Computed values

According to DFT-PBEsol, Mg3CdZn2Se6 in #156 has an electron effective mass m* of 0.12 m_e.
At the DFT-PBEsol level, HfSi2O6 in #21 shows an electron effective mass m* of 0.57 m_e.
According to DFT-r2SCAN, B2PN in #115 (-2.4% biaxial strain in the (001) plane) has an electron effective mass m* of 0.28 m_e.
At the LDA+U level, Y2AsPO8 in I-42d shows an electron effective mass m* of 0.92 m_e.
At the DFT-PBEsol level, InAl5P2As4 in #25 (+2.4% biaxial strain in the (010) plane) shows an electron effective mass m* of 0.31 m_e.
At the DFT-PBE level, Ge3Si3N8 in P-6 shows an electron effective mass m* of 0.41 m_e.
According to GFN1-xTB (tight binding), 19H-SiC in P3m1 (+1.5% uniaxial strain along [0001]) has an electron effective mass m* of 0.62 m_e. Measurements on unstrained SiC (alpha, wurtzite, P63mc) find an electron mass of 0.6 m_e (300 K).
According to DFT-PBEsol, Ti2Si3C5 in #156 (remark: doubtful) has an electron effective mass m* of 0.91 m_e.
At the DFT-PBEsol level, TiGe3O6 in #123 shows an electron effective mass m* of 0.27 m_e.
According to GLLB-SC, Zn2SSe in #156 has an electron effective mass m* of 0.17 m_e.
According to rev-vdW-DF2, CdSnCl4 in #12 (on the lattice of PbSnCl4) has an electron effective mass m* of 0.92 m_e.
According to AM05, SnWO5 in #9 (-3% uniaxial strain along [010]) (remark: doubtful) has an electron effective mass m* of 1.34 m_e.
According to WC, zinc-blende ZnSe in F-43m (+1.2% biaxial strain in the (001) plane) has an electron effective mass m* of 0.09 m_e. As measured, unstrained ZnSe (F-43m) has an electron mass of 0.13 m_e.
At the DFT-PBE level, NaKH2S2 in Pccm (on the lattice of NaAgH2S2) shows an electron effective mass m* of 0.45 m_e.
At the non-SCC DFTB+LJ (tight binding) level, BN in P63/mmc (+3.6% biaxial strain in the (0001) plane, other dimensions held) shows an electron effective mass m* of 0.68 m_e.
At the DFT-PBEsol level, Pb2HfTiO6 in P4mm (remark: doubtful) shows an electron effective mass m* of 0.47 m_e.
At the revTPSS level, GaAlBP3 in #20 shows an electron effective mass m* of 0.33 m_e.
At the DFT-PBE level, La2YAlO6 in #123 shows an electron effective mass m* of 0.66 m_e.
According to revPBE, YGaAlN3 in Imm2 (on the lattice of InGaAlN3) has an electron effective mass m* of 0.20 m_e.
According to DFT-r2SCAN, rhombohedral GaLaO3 has an electron effective mass m* of 0.48 m_e.
According to DFT-PBEsol, HfMoO5 in Pm (remark: doubtful) has an electron effective mass m* of 0.77 m_e.
At the DFT-PBEsol level, ScGaIn2O6 in R3 (+1.8% shear strain between [11-20] and [0001]) shows an electron effective mass m* of 0.28 m_e.
According to PBEsol+U, LiCuS in #216 has an electron effective mass m* of 0.22 m_e.
At the DFT-PBEsol level, Li2SrTaNbO7 in Cmcm shows an electron effective mass m* of 0.41 m_e.
At the DFT (LDA) level, a two-dimensional crystal of In3GaTe4 shows an electron effective mass m* of 0.14 m_e.
At the AM05 level, Li2TiWO6 in P4/m shows an electron effective mass m* of 0.48 m_e.
At the DFT-PBE level, Cu2GaAlO4 in #10 shows an electron effective mass m* of 0.55 m_e.
According to DFT-PBE, Si6GeC5 in #157 has an electron effective mass m* of 0.32 m_e.
At the r2SCAN+D3(BJ) level, beta-Ge3N4 (+2% biaxial strain in the (0001) plane) shows an electron effective mass m* of 0.21 m_e.
At the PBE+D3(BJ) level, Al4Te2SeS in #156 shows an electron effective mass m* of 0.44 m_e.
At the DFT (LDA) level, Mo4Se7Te in #6 (+4.5% biaxial strain in the (001) plane) (remark: doubtful: the gap is so narrow that the bands may be inverted) shows an electron effective mass m* of 0.66 m_e.
At the DFT-PBE level, HfSiC2 in #156 (remark: doubtful) shows an electron effective mass m* of 0.61 m_e.